DFT results

PBE gives SnAs2S4 (space group Pnma) a ΔH_f of -0.2 eV atom⁻¹. PET-OMat-S (machine-learned potential) gives PdNi3 (space group Fm-3m) a ΔH_f of 0.1 eV atom⁻¹. r²SCAN+rVV10 gives monoclinic CoVP₂S₆ (space group C2, no. 5) (remark: doubtful: it includes the strain energy of another functional's geometry) a ΔH_f of -0.6 eV atom⁻¹. r2SCAN predicts that Zr3O (space group R-3c) has a ΔH_f of -1.5 eV atom⁻¹. PBE predicts that monoclinic Al₃ScO₆ (space group Cm, no. 8) (remark: doubtful: it includes the strain energy of another functional's geometry) has a ΔH_f of -3.0 eV atom⁻¹. rev-vdW-DF2 predicts that β-indium monoselenide (space group P6₃/mmc, no. 194) has a ΔH_f of -0.5 eV atom⁻¹. When InSe (R3m) is measured, the formation enthalpy is -118 kJ/mol (at 298 K). PBEsol predicts that rhombohedral WZnO₃ (space group R3̄c, no. 167) has a ΔH_f of -1.6 eV atom⁻¹. PET-OMAD-S+D3(BJ) (machine-learned potential) predicts that InSbSe3 (space group R3m) has a ΔH_f of -0.4 eV atom⁻¹. LDA predicts that cubic sodium iodide (space group Fm3̄m, no. 225) (remark: doubtful: it includes the strain energy of another functional's geometry) has a ΔH_f of -1.5 eV atom⁻¹. In experiments on it, the formation enthalpy is -287.7 kJ/mol (compiled standard enthalpy). RPBE gives GaTaC2 (space group P63mc) (remark: doubtful: it includes the strain energy of another functional's geometry) a ΔH_f of 0.2 eV atom⁻¹. PBE predicts that triclinic Li₃GaAs₂Mo₂O₁₄ (space group P1̄, no. 2) has a ΔH_f of -1.8 eV atom⁻¹. SCAN gives TiMoN2 (space group P3m1) (remark: doubtful: it includes the strain energy of another functional's geometry) a ΔH_f of -1.1 eV atom⁻¹. revPBE gives tetragonal TiZrHf₂O₈ (space group P4̄2m, no. 111) a ΔH_f of -3.2 eV atom⁻¹. PBE gives orthorhombic Ti₂MoHfO₈ (space group Cmmm, no. 65) (remark: doubtful: it includes the strain energy of another functional's geometry) a ΔH_f of -2.9 eV atom⁻¹. PET-OMat-S (machine-learned potential) predicts that rhombohedral TlCsH₂ (space group R3̄m, no. 166) (remark: doubtful: it relaxed to a cell whose proportions differ from the given one's by over 8%) has a ΔH_f of 0.1 eV atom⁻¹. PBE gives orthorhombic Al₁₂CoMn (space group Amm2, no. 38) a ΔH_f of -0.2 eV atom⁻¹.